Computed values

Compound & Space group & expt. & Method & Cell volume per atom [Å^3/atom] \\
\hline
Ba$_3$CrPu$_2$O$_9$ & P-3m1, no. 164 & - & DFT (r2SCAN) & 15 \\
YAgF$_4$ & Pnma, no. 62 & - & DFT (r2SCAN) & 13 \\
Sc$_4$Ga$_5$Si$_2$ & P2/m, no. 10 & - & DFT (r2SCAN) & 18 \\
V$_2$CrRu$_3$ & Cmmm, no. 65 & - & DFT (r2SCAN) & 13 \\
YGa2 & Imma & YGa2 (P6/mmm): volume = 21.05 Å³/atom (diffraction) & DFT (r2SCAN) & 20 \\
Ni$_3$In & I4/mmm, no. 139 & - & DFT (r2SCAN) & 13 \\
indium borate (InBO$_3$) & Pnma, no. 62 & InBO3 (R-3c): volume = 10.36 Å³/atom (296 K, diffraction) & DFT (r2SCAN) & 11 \\
In5Ga2Sn5 & C2/m & - & DFT (r2SCAN) & 26 \\
Y$_2$Ni$_3$PdGe$_4$ & P-4m2, no. 115 & - & DFT (r2SCAN) & 16 \\
monoclinic CaPtH2F8 & C2/m & - & r²SCAN+rVV10 & 12 \\
ordered Ta$_{0.125}$Nb$_{0.875}$ & I4/mmm, no. 139 & - & DFT (r2SCAN) & 18 \\
HfSnSe$_4$ & C2/m, no. 12 & - & r²SCAN+rVV10 & 26 \\
Ti$_2$Co$_3$Ga$_2$ & R-3m, no. 166 & - & DFT (r2SCAN) & 13 \\
YPd$_2$GeSi & I4mm, no. 107 & - & DFT (r2SCAN) & 18 \\
NiMo$_2$Re$_2$S$_8$ & Imm2, no. 44 & - & DFT (r2SCAN) & 17 \\
SrRh2O4 & I41 & - & DFT (r2SCAN) & 13 \\
ordered Zr$_{0.5}$Ti$_{0.5}$IrSb & Pm, no. 6 & - & DFT (r2SCAN) & 20 \\
Sc4CuS2 & Cmcm & - & DFT (r2SCAN) & 19 \\
CsPtO$_3$ & P6$_3$/mmc, no. 194 & - & DFT (r2SCAN) & 19 \\
Sr$_2$ZnTe$_2$F$_2$ & P-4m2, no. 115 & - & DFT (r2SCAN) & 24 \\
Sc$_6$SiP$_2$Te$_3$ & C2/m, no. 12 & - & DFT (r2SCAN) & 22 \\
La$_2$RhGa$_2$ & C2/m, no. 12 & - & DFT (r2SCAN) & 23 \\
Sc$_4$V$_2$Ge$_3$C$_3$ & C2/c, no. 15 & - & DFT (r2SCAN) & 15 \\
Rb2ZnO2 & P21/c & volume = 21.15 Å³/atom (diffraction) & DFT (r2SCAN) & 21 \\